{"compound": "BaZnCd3", "space_group": "I4mm", "system": "lattice fixed to that of BaZnIn3", "method": "HSE06", "calculated bandgap energy [eV]": 0.00}
{"compound": "Ta3AuZn2", "space_group": "P4/mmm", "system": "on the lattice of Ta3CuZn2", "method": "r²SCAN", "calculated bandgap energy [eV]": 0.00}
{"compound": "Zn2SnGeN4", "space_group": "I-4", "system": "+1% uniaxial strain along [001], other dimensions held", "method": "PBEsol0+SOC", "calculated bandgap energy [eV]": 2.56}
{"compound": "TaCu2Ga3", "space_group": "P4/mmm", "method": "HSE06", "calculated bandgap energy [eV]": 0.00}
{"compound": "zircon-type HfSiO4", "system": "+1.5% uniaxial deformation along [001]", "method": "HSE06", "calculated bandgap energy [eV]": 7.21, "measured": "unstrained HfSiO4 (amorphous): band gap 6.0 eV"}
{"compound": "GaAl2N3", "space_group": "P-3m1", "system": "+2.4% shear deformation between [0001] and [1-100]", "method": "DD-r2SCANH", "calculated bandgap energy [eV]": 4.67, "measured": "GaAl2N3 (alloy, P63mc): band gap 4.87 eV (film, optical transmittance and reflectance)"}
{"compound": "CdZn5SSe5", "space_group": "Cm", "method": "DSH", "calculated bandgap energy [eV]": 2.75}
{"compound": "SrMgAg2Zn2", "space_group": "P-3m1", "method": "HSE03", "calculated bandgap energy [eV]": 0.00}